Simulation summary

Sc2AsPSe8 (C2)
functional: rVV10
formation energy per atom: -0.58 eV per atom

F7 In1 Lu2 (Cmmm)
functional: SevenNet-0 (machine-learned potential)
Voigt–Reuss–Hill shear modulus: 29.69 GPa
VRH-averaged elastic modulus E: 78.60 GPa
highest Γ-point phonon frequency of the simulation cell: 493.4 cm-1
Poisson's ratio (Hill): 0.324
polycrystalline P-wave velocity: 4.369 km s⁻¹
v<sub>t</sub> (polycrystal): 2.231 km s⁻¹

Ba4 Ge3 O10 (I4/mmm)
functional: rigid-ion Morse (force field)
elastic stiffness constant C<sub>44</sub>: 54.08 GPa
Poisson's ratio (Hill): 0.319
polycrystalline P-wave velocity: 5.717 km s⁻¹
v<sub>t</sub> (polycrystal): 2.950 km s⁻¹
Debye temperature from elastic wave velocities: 417.4 K

Zr3Ti3Al2Si (P-62m)
functional: PET-OMAD-S (machine-learned potential)
bulk modulus K: 103 GPa

Al2 In1 Li3 Y6 (Immm)
functional: HSE
near-Fermi-level density of states (DOS, window half-width ≈ 0.4 eV): 0.564 states/eV per atom

P5 Y1 (P2<sub>1</sub>/m), -0.8% uniaxial strain along [010]
functional: HSE
remark: without LO-TO splitting
maximum zone-center phonon frequency (no LO-TO splitting): 525 cm-1

Ca1 H6 Mg2 (P4/mmm)
functional: GGA-PBEsol
remark: without LO-TO splitting
maximum zone-center phonon frequency (no LO-TO splitting): 1728 cm-1

I2 S1 Sr2 (P-3m1)
functional: optB88-vdW
formation energy per atom: -2.26 eV per atom

Fr5HF4 (I4/m)
functional: GGA-PBEsol
formation energy per atom: -2.06 eV per atom

Ag1 Cu1 Sn1 Zr1 (F-43m)
functional: GGA-PBEsol
frequency of the lowest Γ-point optical mode (negative values denote imaginary frequencies): 109.9 cm-1

KNaSn2Br6 (R3)
functional: LAK
remark: doubtful: it includes the strain energy of another functional's geometry
formation energy per atom: -1.40 eV per atom

Ga1 O4 Ta1 (Cmmm), +2% uniaxial strain along [100]
functional: r²SCAN
frequency of the lowest Γ-point optical mode (negative values denote imaginary frequencies): 106.6 cm-1
direction-averaged lattice contribution to the thermal conductivity at 300 K: 17.33 W/(m·K)
mean phonon thermal conductivity κ<sub>ph</sub> at 300 K, excluding phonon-isotope scattering: 17.37 W/(m·K)

Li1 P1 Sn1 (R-3m)
functional: SevenNet-0 (machine-learned potential)
Voigt–Reuss–Hill shear modulus: 19.95 GPa
VRH-averaged elastic modulus E: 51.59 GPa
elastic stiffness constant C<sub>11</sub>: 84.07 GPa
elastic stiffness constant C<sub>12</sub>: 34.17 GPa
elastic stiffness constant C<sub>13</sub>: 19.53 GPa
elastic stiffness constant C<sub>33</sub>: 65.57 GPa

MnGe (P213)
functional: HISS
net magnetization: 1.96 μ_B/atom
experimental value: saturation moment per atom 0.95 μB (B20, in a saturating field, 5 K, approximate; field-induced technical saturation above about 13 T, helimagnet, magnetization curves)

Ga1 La1 Zn1 (P6<sub>3</sub>/mmc)
functional: GGA-PBEsol
average volume per atom: 22.4 Å3/atom

Be2 Pb1 Sb4 Sn1 (I-4)
functional: r²SCAN
average volume per atom: 28.7 Å3/atom

B1 Ga3 P4 (P-4m2)
functional: DD-RSH-CAM
computed direct band gap: 1.476 eV

Ag3 In2 Sr1 (P6/mmm)
functional: r²SCAN
near-Fermi-level density of states (DOS, window half-width ≈ 0.2 eV): 0.429 states/eV per atom
Drude plasma energy ħω_p averaged over directions: 5.101 eV
in-plane Drude plasma frequency: 4.417 eV
intraband plasma energy for polarisation parallel to the c axis: 6.249 eV
⟨ρλ⟩ (orientational average): 14.76 10⁻¹⁶ Ω m²
resistivity–mean free path product in the basal plane: 16.73 10⁻¹⁶ Ω m²

Ir1 Sb1 Zr1 (F-43m)
functional: HSE
computed VBM–CBM gap: 2.08 eV
experimental value: optical gap 1.9 eV (diffuse reflectance)

Mg3 O1 Si1 (Pm-3m)
functional: r2SCAN0
average volume per atom: 14.4 Å3/atom

Cd1 I6 In1 Rb1 (P312)
functional: SevenNet-l3i5 (machine-learned potential)
elastic stiffness constant C<sub>44</sub>: 2.92 GPa
Poisson's ratio (Hill): 0.324
polycrystalline P-wave velocity: 1.725 km s⁻¹
v<sub>t</sub> (polycrystal): 0.880 km s⁻¹
Debye temperature from elastic wave velocities: 80.21 K

F2 Fe2 O1 Se2 Sr2 (I4/mmm), at 12 GPa
functional: MACE-MPA-0 (machine-learned potential)
average volume per atom: 16.1 Å3/atom

La2 Mn2 O3 Te2 (I4/mmm), -0.8% biaxial strain in the (100) plane
functional: r²SCAN
frequency of the lowest Γ-point optical mode (negative values denote imaginary frequencies): 62.36 cm-1

ordered Mg<sub>0.5</sub>Cd<sub>0.5</sub>S (P3m1)
functional: MACE-MPA-0 (machine-learned potential)
average volume per atom: 24.7 Å3/atom

In2S2Se (I41md)
functional: GGA-PBEsol
formation energy per atom: -0.51 eV per atom

Ba2Ga3Si (P6/mmm)
functional: PET-OMat-S (machine-learned potential)
remark: without LO-TO splitting
maximum zone-center phonon frequency (no LO-TO splitting): 286 cm-1

Ag2 Ru1 Sc3 (P4/mmm), +2% uniaxial strain along [001], other dimensions held
functional: PET-OMat-S (machine-learned potential)
remark: without LO-TO splitting
maximum zone-center phonon frequency (no LO-TO splitting): 277 cm-1

Hg2 Si2 Sr1 (I4/mmm)
functional: OFR2
formation energy per atom: -0.08 eV per atom

Si2GeAl (Cm)
functional: rMS-RPBEl
near-Fermi-level density of states (DOS, window half-width ≈ 0.2 eV): 0.335 states/eV per atom
mean carrier speed at the Fermi energy: 9.022 10⁵ m/s

Nb4TeS7 (P3m1)
functional: rVV10
average volume per atom: 21.1 Å3/atom

thortveitite-type Ca<sub>2</sub>As<sub>2</sub>O<sub>7</sub>
functional: GGA-PBEsol
remark: without LO-TO splitting
maximum zone-center phonon frequency (no LO-TO splitting): 898 cm-1

Al1 In3 P3 Sb1 (R3m)
functional: HISS
orientationally averaged effective hole mass (harmonic average): 0.228 m0